First-principles data

When Cr3C2 (Pnma) is measured, the volume is 8.98 Å³/atom (diffraction). According to r2SCAN meta-GGA, Cr₃C₂ (chrome carbide) (No. 63) has a volume of 9.2 Å³ per atom.